Q: What does GGA-PBE give for BaKSb in Pnma?
A: The density ρ is 3.77 g/cc, the E_compound − E_competing phases is -20 meV atom⁻¹ and the crystal binding energy relative to isolated atoms is 2.61 eV per atom.

Task: estimate the the free ion's multiplets result for KYbO2 in I-42d.
Answer: free-ion μ_eff of the f ion at 300 K 4.5 μ_B

Q: What does r2SCAN0 give for BeSiF6 in Fm-3m?
A: The net magnetic moment μ is 0.00 μB per atom.

Task: estimate the GGA-PBE result for ZrVW8 in R-3m.
Answer: net magnetic moment μ 0.00 μB per atom

Task: estimate the r2SCAN+rVV10 result for Ba2BiF in Cmcm.
Answer: net magnetic moment μ 0.00 μB per atom

In experiments on Cs2ZrF6 (P-3m1), the volume is 19.81 Å³/atom (diffraction).
Task: estimate the GGA-PBE result for Cs2ZrF6 in P-3m1.
Answer: mean atomic volume 21.1 Å^3/atom

Task: estimate the r²SCAN result for Mo2TiN2 in R-3m.
Answer: density ρ 8.00 g/cc, crystal binding energy relative to isolated atoms 5.99 eV per atom and electronic density of states at the Fermi level N(E_F) 0.47 per eV per atom

Task: estimate the an optimally tuned hybrid (PBE-based) result for RbBF4 in I41/amd.
Answer: tuned short-range Fock exchange fraction α 49.0 % and spatial spread of the Wannier orbital on which the hybrid functional is tuned 1.28 Å²

Q: What does r²SCAN give for IrRh2O6 in P42/mnm?
A: The E_form is -0.98 eV per atom.

As measured, NbLiO3 (R3c) has an optical gap of 3.95 eV (taking the gap as indirect, at an unstated temperature, by optical absorption, on a near-stoichiometric single crystal).
Q: What does HSE give for NbLiO3 in Fmm2?
A: The calculated VBM–CBM gap is 4.27 eV.

Q: What does HSE give for RhPdLiI6 in Fdd2?
A: The calculated VBM–CBM gap is 1.18 eV.

Q: What does GGA-PBE give for CdYGe in P-62m?
A: The density ρ is 6.70 g/cc, the E_compound − E_competing phases is 97 meV atom⁻¹, the crystal binding energy relative to isolated atoms is 3.41 eV per atom and the electronic density of states at the Fermi level N(E_F) is 0.75 per eV per atom.

Q: What does r2SCAN+rVV10 give for cotunnite-type PbF2?
A: The Pb s-orbital contribution to the top of the valence band is 37 %.

Q: What does GGA-PBE give for RbPF6 in R-3m?
A: The mean atomic volume is 16.0 Å^3/atom.

Task: estimate the GGA-PBE result for MnNbAs in P-62m.
Answer: density ρ 8.34 g/cc, E_compound − E_competing phases 34 meV atom⁻¹, crystal binding energy relative to isolated atoms 5.05 eV per atom and electronic density of states at the Fermi level N(E_F) 0.56 per eV per atom

Task: estimate the G₀W₀@r2SCAN result for LiBrO3 in Pnma.
Answer: calculated minimum direct gap minus fundamental gap from G0W0, excluding exciton binding 0.15 eV

Q: What does r²SCAN give for V3H5 in P-3m1 (nonmagnetic calculation)?
A: The E_form is -0.19 eV per atom.

Q: What does r²SCAN give for Al2TlKO4 in R3?
A: The E_form is -2.57 eV per atom.

Q: What does r2SCAN+rVV10 give for BaP2 in C2221?
A: The net magnetic moment μ is 0.00 μB per atom.

Q: What does r2SCANh give for CdAgBS3 in C2221?
A: The E_compound − E_competing phases is 44 meV atom⁻¹.

Task: estimate the r²SCAN result for Cu2LuGdGe2 in P3m1.
Answer: net magnetic moment μ 0.00 μB per atom

Task: estimate the HSE result for Tm2Ba3O6 in R-3c (remark: 4f moments left out).
Answer: net magnetic moment μ 0.00 μB per atom

Task: estimate the GGA-PBE result for Al3Ga2Li5S10 in C2.
Answer: calculated smallest direct gap 3.18 eV

Q: What does r²SCAN give for NbZrGe in P4/nmm?
A: The density ρ is 7.60 g/cc, the crystal binding energy relative to isolated atoms is 6.10 eV per atom and the electronic density of states at the Fermi level N(E_F) is 0.41 per eV per atom.

Q: What does GGA-PBEsol give for KRb2Cs2F5 in P42/m?
A: The calculated smallest direct gap is 5.36 eV.

Task: estimate the r2SCAN+U, with Gd³⁺ and U = 5 eV result for GdReO4I2 in C2221 (U: 5, valence: 3).
Answer: r2SCAN+U energy of the highest occupied 4f state -7.5 eV and bottom of the unoccupied 4f states (r2SCAN+U) 4.6 eV

Q: What does rev-vdW-DF2 give for Sr2SbI3 in C2/m?
A: The net magnetic moment μ is 0.00 μB per atom.

Task: estimate the HSE result for Pb3InTe4 in Fm-3m.
Answer: calculated VBM–CBM gap 0.24 eV

Experiment gives Sb2OS2 (kermesite, P-1) a density of 4.6 g/cm³.
Task: estimate the r2SCAN+D4 result for Sb2OS2 in P-1.
Answer: density ρ 5.05 g/cc and E_compound − E_competing phases 48 meV atom⁻¹

Task: estimate the r2SCAN+U result for CrDy2SbO7 in Imma (remark: 4f moments left out; the magnetic order is undecided).
Answer: net magnetic moment μ 0.27 μB per atom

Q: What does the learned potential PET-MAD, at its own relaxed structure and not DFT's give for Sn2TiOF6 in Cmcm?
A: The mean atomic volume of the MLFF-optimized structure is 16.94 Å^3/atom, the formation energy ΔE_f with structures relaxed and evaluated by a machine-learned interatomic potential is -2.784 eV per atom and the energy relative to competing phases from a machine-learning potential at its own optimized geometries is 97 meV atom⁻¹.

Measurements on NaSe (Li2O2 type, P63/mmc) find a density of 3.35 g/cm³.
Task: estimate the r²SCAN result for NaSe in Amm2.
Answer: density ρ 3.25 g/cc, E_compound − E_competing phases 20 meV atom⁻¹ and crystal binding energy relative to isolated atoms 2.78 eV per atom